First-principles data

Task: estimate the HSE06 result for Mg3V2O8 (Cmce).
Answer: computed E_g^dir 4.974 eV
Experimentally, it has an optical gap of 3.85 eV (fundamental absorption boundary, optical absorption).

Q: What does M08-SO give for S4Sc2Sn (R-3m) (remark: doubtful: the k-points may have missed a band edge, or a crossing of bands)?
A: The computed E_g^dir is 1.928 eV.

Q: What does HSE06 give for gamma-Ge3N4 (Fd-3m) (+3% uniaxial strain along [111], other dimensions held)?
A: The computed E_g^dir is 3.061 eV.

Q: What does r²SCAN give for BeCd5Te6 (R3)?
A: The computed E_g^dir is 1.480 eV.

Q: What does M08-HX give for Be2Al2Si2P5N (P1) (-2.4% uniaxial strain along [100])?
A: The computed E_g^dir is 4.047 eV.

Q: What does GLLB-SC give for antiperovskite Mg3NSb (at 4 GPa)?
A: The computed E_g^dir is 2.178 eV.
When Mg3NSb (Pm-3m) is measured, the smallest direct gap is 1.3 eV (film, 295 K, optical absorption onset).

Q: What does HISS+SOC give for chalcopyrite copper gallium telluride (uniaxially strained by +3% along [100], zero transverse strain)?
A: The computed E_g^dir is 1.401 eV, the strain energy E_s is 5.922 meV per atom and the uniaxial stress σ (positive in tension) is 2.268 GPa.
When unstrained CuGaTe2 (chalcopyrite, I-42d) is measured, the band gap is 1.23 eV.

Q: What does DD-RSH-CAM give for cubic aluminum arsenide (biaxially strained by +0.75% in the (001) plane)?
A: The computed E_g^dir is 2.733 eV.
Experiment gives unstrained AlAs (zincblende, F-43m) a smallest direct gap of 3.0 eV.